DFT results

Crystal  Space group  Case  expt.  Theory  Remark  Atomic volume [Å3/atom]
ordered MoS<sub>0.5</sub>Se<sub>1.5</sub>  P-3m1, no. 164  -  -  rVV10  -  20.6
ordered Cd<sub>0.5</sub>Zn<sub>0.5</sub>S<sub>0.5</sub>Se<sub>0.5</sub>  R3m, no. 160  -  -  PBEsol  -  23.4
ordered LaP<sub>0.25</sub>As<sub>0.25</sub>Sb<sub>0.5</sub>  P2/m, no. 10  -  -  LDA  -  29.9
K<sub>2</sub>HgSnSe<sub>4</sub>  I-42m, no. 121  at 4 GPa  K2HgSnSe4 (I-42m) at ambient pressure: volume 28.27 Å³/atom (diffraction)  WC  -  24.5
La<sub>3</sub>Bi<sub>2</sub>S  Immm, no. 71  -  -  SG4  -  31.4
Sc4InN5  I4/m  -  -  r2SCAN  -  11.7
RbSr<sub>3</sub>ZnPAs<sub>2</sub>  Pmm2, no. 25  -  -  r2SCAN  -  36.0
RuNO2F6  Cmmm  at 1.5 GPa  -  rVV10  doubtful: it relaxed to a cell whose proportions differ from the given one's by over 8%  12.3
Ga<sub>3</sub>NAs<sub>2</sub>  I-4m2, no. 119  +1% biaxial strain in the (001) plane  -  MS-PBEl  -  19.0
Nb<sub>2</sub>CSi  Pmm2, no. 25  -  -  PBEsol  -  14.2
Ta<sub>3</sub>Mo<sub>5</sub>  P-4m2, no. 115  -  -  PBEsol  -  16.1
Sr<sub>2</sub>TiSnO<sub>6</sub>  I4/m, no. 87  -  -  r2SCAN  -  12.6
BaSr<sub>2</sub>SnN  P4/mmm, no. 123  -  -  HSE06  -  30.5
MgTiRhTl  F-43m  -  -  TM  -  16.8
LuO<sub>3</sub>  Cmcm, no. 63  -1% biaxial strain in the (001) plane  -  r2SCAN  -  11.1
Cd4SnGeO8  C2/m  +1% biaxial strain in the (010) plane  -  MACE-MPA-0 (machine-learned potential)  -  14.0
AuPd<sub>2</sub>Zn  I4/mmm, no. 139  -  -  r2SCAN+rVV10+SOC  -  15.0
ordered Ga<sub>0.4</sub>Al<sub>0.6</sub>Sb  C2, no. 5  -  -  PBEsol  -  29.0
molybdenum triboride  R-3m, no. 166  +2.4% biaxial strain in the (0001) plane  -  r2SCAN  -  9.4
Cu<sub>2</sub>MgI<sub>4</sub>  I-42m, no. 121  -  -  r2SCAN  -  32.7
GeSi9C2  Pmm2  +0.8% uniaxial strain along [100]  -  PET-MAD-S 1.6 (machine-learned potential)  -  16.5
Nb<sub>2</sub>CuCS<sub>2</sub>  P3m1, no. 156  -1% biaxial strain in the (11-20) plane  -  r2SCAN  -  14.5
BeCuGaS<sub>3</sub>  Cm, no. 8  -  -  revPBE0+SOC  -  17.6
AuLaO<sub>2</sub>  R-3m, no. 166  -  -  r2SCAN  -  19.4
Cu2Ga2SeS3  C2  -  -  r2SCAN  -  19.4
Ti<sub>3</sub>Mn  Immm, no. 71  at 4.5 GPa  -  BEEF-vdW  -  14.8
Zr<sub>2</sub>S  P6<sub>3</sub>/mmc, no. 194  -  -  GFN1-xTB (tight binding)  -  24.8
Li2YGaTe4  I-4  -  -  SCAN+rVV10  -  33.2
niobium disulfide  R-3m, no. 166  -  -  GFN1-xTB (tight binding)  -  16.1
hexagonal cadmium sulfide  -  -1% uniaxial strain along [0001]  unstrained CdS (P63mc): volume 25.12 Å³/atom (diffraction)  SCAN  -  25.0
RbKN2F  C2/m  -  -  PBEsol  -  19.6
HfAu<sub>3</sub>  R-3m, no. 166  -  -  PBEsol  -  18.0